{"formula": "ZnSiO3 (zinc metasilicate)", "sg": "Ibam", "case": "C2/c before relaxation", "xc": "PBEsol", "remark": "doubtful: it includes the strain energy of another functional's geometry", "total-energy difference E − E_Ibam [meV/atom]": -0.040}
{"formula": "Pb2Pd", "sg": "I4/mcm", "experiment": "volume = 22.95 Å³/atom (diffraction)", "xc": "PBEsol", "average volume per atom [Å3/atom]": 23}
{"formula": "AlAs", "sg": "Pa-3", "experiment": "AlAs (F-43m): shear modulus = 44 GPa, Young's modulus = 116 GPa", "xc": "PBEsol", "directionally averaged hole effective mass (harmonic mean) [m_e]": 0.111, "G_Hill [GPa]": 42.77, "Young's modulus (Voigt–Reuss–Hill average) [GPa]": 107.1, "C11 [GPa]": 125.4, "C12 [GPa]": 44.95}
{"formula": "VSe (vanadium(II) selenide)", "sg": "Cmcm", "experiment": "VSe (P63/mmc): volume = 16.59 Å³/atom (diffraction)", "xc": "PET-OMat-S (machine-learned potential)", "remark": "doubtful: it relaxed to a cell whose proportions differ from the given one's by over 8%", "average volume per atom [Å3/atom]": 18}
{"formula": "Al2YLaO6", "sg": "P4/mmm", "xc": "PW91", "calculated direct band gap [eV]": 3.342}
{"formula": "MoB (molybdenum monoboride)", "sg": "I41/amd", "case": "+1% (100) biaxial strain", "xc": "PBEsol", "average DOS within approximately ±0.2 eV of the Fermi level [states/eV per atom]": 0.338, "E_strained − E_unstrained [meV/atom]": 3.966, "half-trace of the in-plane stress tensor (compression negative) [GPa]": 6.267}
{"formula": "Zr2SnO3", "sg": "P-6m2", "case": "on the lattice of Zr2PbO3", "xc": "PBE", "remark": "doubtful: it relaxed to a cell whose proportions differ from the given one's by over 8%", "average DOS within approximately ±0.2 eV of the Fermi level [states/eV per atom]": 0.631}
{"formula": "MoAg", "sg": "Cmmm", "xc": "PET-OMat-S (machine-learned potential)", "remark": "doubtful: it relaxed to a cell whose proportions differ from the given one's by over 8%", "average volume per atom [Å3/atom]": 16}
{"formula": "ZnO (zinc(II) oxide)", "case": "ε_[11-20] = -1.5%, uniaxial", "experiment": "unstrained ZnO (P63mc): band gap = 3.2 eV (bulk)", "xc": "HSE06@PBE", "calculated bandgap [eV]": 2.6}
{"formula": "Ag (elemental silver)", "sg": "R-3m", "xc": "r²SCAN", "remark": "without LO-TO splitting", "highest optical phonon frequency at Γ [cm⁻¹]": 142}
{"formula": "Ga2In2SSe3", "sg": "P3m1", "xc": "SevenNet-0+D3(BJ) (machine-learned potential)", "G_Hill [GPa]": 13.32, "Young's modulus (Voigt–Reuss–Hill average) [GPa]": 35.03, "C11 [GPa]": 70.25, "C12 [GPa]": 30.60, "C13 [GPa]": 13.19, "C33 [GPa]": 44.04}
{"formula": "VWN2", "sg": "Pmm2", "case": "+2.4% biaxial strain in the (001) plane, other dimensions held", "xc": "PBEsol", "average DOS within approximately ±0.2 eV of the Fermi level [states/eV per atom]": 0.499, "E_strained − E_unstrained [meV/atom]": 30.32, "half-trace of the in-plane stress tensor (compression negative) [GPa]": 20.94}
{"formula": "ordered Ge1.5Si1.5N4", "sg": "C2", "case": "-2% (100) biaxial strain", "xc": "HSE06@PBE", "calculated direct band gap [eV]": 4.642}
{"formula": "Ge5C7", "sg": "Pmm2", "xc": "rVV10", "calculated bandgap [eV]": 0.0}
{"formula": "Zn2NBr", "sg": "Pnma", "case": "-1.2% (100) biaxial strain", "xc": "PBE", "E_strained − E_unstrained [meV/atom]": 1.655, "half-trace of the in-plane stress tensor (compression negative) [GPa]": -1.174}
{"formula": "Ce2BiO2", "sg": "I4/mmm", "case": "-3% biaxial strain in the (100) plane", "experiment": "unstrained Ce2BiO2 (I4/mmm): c = 13.74 Å (powder)", "xc": "PBEsol", "lattice parameter c [angstrom]": 12.39, "density [g/cm^3]": 8.921, "mean nearest-neighbor separation [angstrom]": 2.496, "shortest bond length from O to its first coordination sphere [angstrom]": 2.271, "distance from oxygen to the furthest atom in its first coordination sphere [angstrom]": 2.334, "strain perpendicular to the (100) plane [%]": 2.266}